Simulation summary

formula; space group; case; method; remark; result; measured
orthorhombic TaNb2Ge6; C222, #21; -; DFT-r2SCAN; -; "lattice parameter a 4.975 Å; lattice constant b 8.620 Å; c-axis length 6.764 Å; crystallographic density Dx 9.188 g/cm3; ⟨dNN⟩ 2.664 Å; smallest interatomic separation 2.657 Å"; -
tetragonal KAg2PSe4; I-42m, #121; (100)-oriented surface, 6.8 Å thin film; DFT-PBEsol; -; specific surface energy 0.15 J/m^2; -
tetragonal ordered HgS0.25Te0.75; P-4m2, #115; Zn substitutional on Hg (Zn_Hg) (next to 4 Te), substituted fraction x = 1/16; TM; doubtful: it includes the strain energy of another functional's geometry; substitution energy -0.52 eV; -
tetragonal PdNiGe; P4/nmm, #129; Pb substitutional on Pd (Pb_Pd), substituted fraction x = 1/8; DFT-PBEsol; -; average DOS within approximately ±0.4 eV of the Fermi level 0.405 states/eV per atom; -
tetragonal Ti3Co2; P4/mmm, #123; Fe substitutional on Co (Fe_Co) (13-fold site), substituted fraction x = 1/16; DFT-r2SCAN; doubtful; M_tot per cell 11.62 μ_B; -
Cu; -; vanadium at a substitutional site, substituted fraction x = 1/27; optPBE-vdW; -; "average DOS within approximately ±0.4 eV of the Fermi level 0.420 states/eV per atom; spin polarisation near the Fermi level 18.53 %; M_tot per cell 2.721 μ_B; largest local spin magnetic moment μ_spin 1.972 μ_B"; -
orthorhombic Ag2FeSnSeS3; Pmn21, #31; -; TM; "not the ground state; doubtful: it includes the strain energy of another functional's geometry"; Ag2FeSnSe4–Ag2FeSnS4 mixing energy (Pmn21 endmembers as reference) 1.769 meV per atom; -
tetragonal ordered Ba0.5Sr0.5InAlTe4; P422, #89; -; DFT-HSE06; -; enthalpy of formation -0.98 eV per atom; -
orthorhombic ordered Cs0.5Li0.5CuBr2; I222, #23; (010)-oriented surface, 12.5 Å thin film; HISS+SOC; -; computed min. direct gap 4.589 eV; -
trigonal NiSe2; P-3m1, #164; two-dimensional crystal, layer count 1; DFT-r2SCAN; -; computed min. direct gap 0.885 eV; -
rocksalt PbSe; Fm-3m, #225; -; DFT-r2SCAN; -; mean atomic volume 29.5 Å3/atom; volume = 28.67 Å³/atom (298 K, diffraction)
Mg2CdZnTe4; I-42m; -; DFT-HSE06; -; "computed largest energy gap near the Fermi level 2.388 eV; computed HOMO-LUMO gap 2.388 eV"; -
rhombohedral AgNCO; R-3, #148; S substitutional on O (S_O), substituted fraction x = 1/6; DFT-HSE06; -; "computed largest energy gap near the Fermi level 3.257 eV; computed HOMO-LUMO gap 3.257 eV"; -
monoclinic BaYCuSe3; P21/m, #11; (010)-oriented surface, 6.1 Å thin film; DFT-r2SCAN; -; electron affinity 3.16 eV; -
2H-GaS; -; C substitutional on Ga (C_Ga), 6.25% C-doped; r2SCAN+D3(BJ); -; "computed largest energy gap near the Fermi level 0.414 eV; computed HOMO-LUMO gap 0.000 eV"; undoped GaS (P63/mmc): band gap = 2.5 eV
trigonal BaAlAsPO8; P3m1, #156; -; MACE-MPA-0 (machine-learned potential); doubtful: the cell and its end members may not have kept one structure; BaAlP2O8–BaAlAs2O8 mixing energy (P-3m1 endmembers as reference) 13.15 meV per atom; -